Computed values

* Co2Ta9S6 (P-62m, hexagonal): DFT (PBE) lattice constant a 10.28 Å, lattice constant c 3.346 Å, density 10.52 g/cm³, mean distance to the nearest neighbour 2.463 Å, shortest distance from Ta to its first shell of neighbours 2.413 Å, longest distance from Ta to its first shell of neighbours 2.552 Å
* ZrHfO4 (P-4m2, tetragonal), biaxially strained by +1% in the (110) plane: DFT (PBE) lattice constant a 3.619 Å, lattice constant c 5.299 Å, density 7.984 g/cm³, mean distance to the nearest neighbour 2.076 Å, shortest distance from O to its first shell of neighbours 2.075 Å, longest distance from O to its first shell of neighbours 2.076 Å
* TaNiP2 (Pnma, orthorhombic): DFT (PBE) lattice constant a 5.427 Å, lattice constant b 3.344 Å, lattice constant c 12.16 Å
* SbGaSe2Te (Cm, monoclinic): PBE+D3(BJ) lattice constant a 18.89 Å, lattice constant b 3.933 Å, lattice constant c 6.914 Å, density 6.207 g/cm³, mean distance to the nearest neighbour 2.739 Å, β of the conventional cell 96.38 °
* TiNb2HfO8 (Pm, monoclinic), ε_[100] = -2.4%, uniaxial: DFT (r2SCAN) lattice constant a 4.684 Å, lattice constant b 3.049 Å, lattice constant c 9.729 Å, density 6.455 g/cm³, mean distance to the nearest neighbour 1.991 Å, shortest distance from Ti to its first shell of neighbours 1.946 Å
* Ge4Te3S, sheet: DFT (PBE) lattice constant a 8.342 Å, lattice constant b 8.700 Å, mean distance to the nearest neighbour 2.584 Å, height between the outermost atoms 3.083 Å, shortest distance from Ge to its first shell of neighbours 2.405 Å, longest distance from Ge to its first shell of neighbours 3.173 Å
* TiZrHfO6 (P3m1, trigonal): DFT (PBE) lattice constant a 3.567 Å, lattice constant c 8.593 Å, density 7.251 g/cm³, mean distance to the nearest neighbour 2.128 Å
* SrLiSn (P63/mmc), +1.5% biaxial strain in the (0001) plane: DFT (PBEsol) lattice constant a 5.139 Å, lattice constant c 14.69 Å, density 4.216 g/cm³, mean distance to the nearest neighbour 3.127 Å, shortest distance from Li to its first shell of neighbours 2.977 Å, longest distance from Li to its first shell of neighbours 2.977 Å
* VW3S7Se (P3m1, trigonal): PBE+D3(BJ) lattice constant a 3.168 Å, lattice constant c 24.08 Å, density 7.186 g/cm³, mean distance to the nearest neighbour 2.403 Å
* NbTa3HfC5 (Imm2, orthorhombic), biaxially strained by +0.75% in the (001) plane: DFT (PBE) lattice constant a 3.211 Å, lattice constant b 4.544 Å, lattice constant c 15.88 Å, density 12.53 g/cm³, mean distance to the nearest neighbour 2.247 Å, shortest distance from Nb to its first shell of neighbours 2.253 Å
* Zn3Ba2O5 (Immm, orthorhombic), under 4 GPa pressure: DFT (PBE) lattice constant a 3.628 Å, lattice constant b 4.273 Å, lattice constant c 18.55 Å, density 6.363 g/cm³, mean distance to the nearest neighbour 2.163 Å, mean distance from the Ba site to its 8 nearest neighbours 2.818 Å
* RuMnAs (P-62m, hexagonal), biaxially strained by -1.5% in the (0001) plane: DFT (PBEsol) lattice constant a 6.345 Å, lattice constant c 3.635 Å, density 9.077 g/cm³, mean distance to the nearest neighbour 2.467 Å, shortest distance from Ru to its first shell of neighbours 2.395 Å, longest distance from Ru to its first shell of neighbours 2.441 Å; vs expt.: unstrained RuMnAs (P-62m): a = 6.516, c = 3.614 Å (diffraction)